DFT results

Compound & Space group & System & Method & Remark & Result & measured \\
\hline
Zr$_5$SiSb$_3$ & P6$_3$/mcm, hexagonal & - & DFT (LDA) & - & cell parameter a 8.497 angstrom; unit-cell parameter c 5.735 angstrom; density 7.867 g/cc; ⟨d$_{NN}$⟩ 2.788 angstrom; mean bond length at the Si site for 8-fold coordination 2.697 angstrom & a = 8.569, c = 5.793 Å (Mn5Si3 type, Si-filled) \\
MnNiAs(110) surface & F-43m, cubic & t$_{film}$ = 10.0 Å & DFT-PBE & - & total magnetic moment per atom 1.3 μB per atom & - \\
AuGa(100) surface & Pnma, orthorhombic & t$_{film}$ = 15.5 Å & DFT (LDA) & - & work function 4.7 eV & - \\
ZnPS$_3$ & C2/m, monoclinic & freestanding sheet, thickness of 2 layers & HSE06@PBE & - & computed E$_g$^dir 3.526 eV & - \\
AgCuSn & I4/mmm & - & DFT-PBE & - & cell parameter a 4.226 angstrom; unit-cell parameter c 12.79 angstrom; density 8.437 g/cc; ⟨d$_{NN}$⟩ 2.743 angstrom; shortest interatomic distance 2.713 angstrom & - \\
HfVO$_4$(010) surface & Pc, monoclinic & t$_{film}$ = 14.8 Å & DFT-PBE & - & valence band maximum below the vacuum level 4.8 eV & - \\
InGaSeTe & R3m & sheet, 1 layer & DFT-HSE06 & doubtful & EA 4.1 eV & - \\
VMoN$_2$ & P3m1, trigonal & - & PET-OMat-S (machine-learned potential) & - & bulk modulus 343 GPa & - \\
Al$_2$PAs(11-20) surface & P3m1, trigonal & t$_{film}$ = 9.9 Å & DFT-r2SCAN & doubtful: it includes the strain energy of another functional's geometry & surface energy per unit area 0.8 J/m² & - \\
scheelite ZrGeO$_4$(001) surface & - & t$_{film}$ = 5.3 Å & DFT (LDA) & - & computed E$_g$^dir 3.642 eV & - \\
WTe$_2$ & Pmn2$_1$, orthorhombic & freestanding sheet, thickness of 2 layers & PBE+D3(BJ) & - & work function 4.4 eV & WTe2 (Pmn21): work function = 4.9 eV ((001) face, laser ARPES) \\
BaIn$_4$(100) surface & I4/mmm, tetragonal & t$_{film}$ = 4.9 Å & DFT-PBEsol & - & work function 3.8 eV & - \\
GdInN$_2$(11-20) surface & R-3m, rhombohedral & t$_{film}$ = 3.5 Å & DFT-PBE & - & EA 3.4 eV & - \\
HfSnS$_2$Se$_2$ & Pm, monoclinic & - & rev-vdW-DF2 & - & minimum optical phonon frequency ω$_{min}$ at the Γ point (imaginary modes negative) 35.11 cm^-1 & - \\
CaAl$_2$Ge$_2$ & P-3m1, trigonal & - & DFT-PBE & - & formation energy from the elements -0.4 eV/atom & - \\
TiHfCN(110) surface & P4/mmm, tetragonal & t$_{film}$ = 4.5 Å & DFT-PBE & - & ⟨d$_{NN}$⟩ 2.140 angstrom; geometric slab thickness excluding atomic radii 2.261 angstrom; shortest interatomic distance 2.071 angstrom & - \\